Q: What does PBEsol+D3 give for AgLaOSe (P4/nmm, No. 129)?
A: The wavenumber of the lowest-lying optical phonon at the Brillouin zone centre (negative if imaginary) is 62.06 cm-1.

Task: estimate the HSEsol result for CaLaPdZn2 (Imm2).
Answer: Debye temperature (elastic) 221.4 K

Task: estimate the DFT (r2SCAN) result for Ga₂InBP₃Sb (Amm2, No. 38).
Answer: conduction-band effective mass 0.29 m₀

Task: estimate the DFT-PBEsol result for NbCsCl₆ (R3̄, No. 148) (at 2 GPa).
Answer: wavenumber of the lowest-lying optical phonon at the Brillouin zone centre (negative if imaginary) 61.45 cm-1

Q: What does DFT (LDA) give for Al₂Ag₂SSe₃ (C2, No. 5)?
A: The wavenumber of the lowest-lying optical phonon at the Brillouin zone centre (negative if imaginary) is 35.28 cm-1.

Q: What does vdW-DF3-opt2 give for Sn₃S₄Te₂ (P3m1, No. 156)?
A: The near-Fermi-level density of states (DOS, window half-width ≈ 0.2 eV) is 0.335 states/eV per atom.

Task: estimate the EV93 result for Ag2AlGaS3Te (P1).
Answer: conduction-band effective mass 0.21 m₀

Task: estimate the DFT (r2SCAN) result for Zn₂Co₂Si (P3̄m1, No. 164) (on the lattice of Co2Al2Si).
Answer: product of resistivity and electron mean free path along the c direction 29.16 10⁻¹⁶ Ω m²

Q: What does PET-MAD-S 1.6 (machine-learned potential) give for ZnZr₂Mg (P4/mmm, No. 123)?
A: The cell volume per atom is 20.1 Å³ per atom.

Q: What does hybrid DFT (HSE06) give for GaB₂NSb₂ (P3m1, No. 156) (remark: doubtful: it includes the strain energy of another functional's geometry)?
A: The formation energy is 0.17 eV/atom.

Q: What does DFT (r2SCAN) give for MgCd₅S₄Te₂ (P3m1, No. 156)?
A: The cell volume per atom is 28.0 Å³ per atom.

Task: estimate the DFT-PBEsol result for BaSiSe₃ (C2/m, No. 12).
Answer: isotropic shear modulus μ (Hill approximation) 11.36 GPa, polycrystalline Young's modulus (Hill) 30.20 GPa, Poisson's ratio from the Hill-averaged bulk and shear moduli 0.329, polycrystalline longitudinal sound velocity 3.044 km s⁻¹ and transverse acoustic velocity v_T in polycrystalline form 1.537 km s⁻¹

Task: estimate the DFT (r2SCAN) result for Ga₄NP₂Sb (P4̄m2, No. 115).
Answer: wavenumber of the lowest-lying optical phonon at the Brillouin zone centre (negative if imaginary) 57.60 cm-1

Q: What does PET-OMAD-S (machine-learned potential) give for Sb3AlPAs3 (R3m) (remark: doubtful: it relaxed to a cell whose proportions differ from the given one's by over 8%; without LO-TO splitting)?
A: The top zone-centre optical mode is 391 cm-1.

Q: What does DFT-PBEsol give for V2AlC (R-3m)?
A: The bulk modulus B is 174 GPa.
In the lab, V2AlC (P63/mmc) shows a bulk modulus of 201 GPa (powder, synchrotron X-ray diffraction in diamond-anvil cell).

Task: estimate the DFT (r2SCAN) result for YRuO3 (Pnma) (+2.4% biaxial strain in the (010) plane).
Answer: wavenumber of the lowest-lying optical phonon at the Brillouin zone centre (negative if imaginary) 102.7 cm-1